How well do first-principles methods describe Ag7TaS6 (Pc)?

Volume. Calculations give 21.39 Å³/atom with DFT-r2SCAN and 21.47 Å³/atom with r2SCANh. In the lab it is 20.77 Å³/atom (diffraction).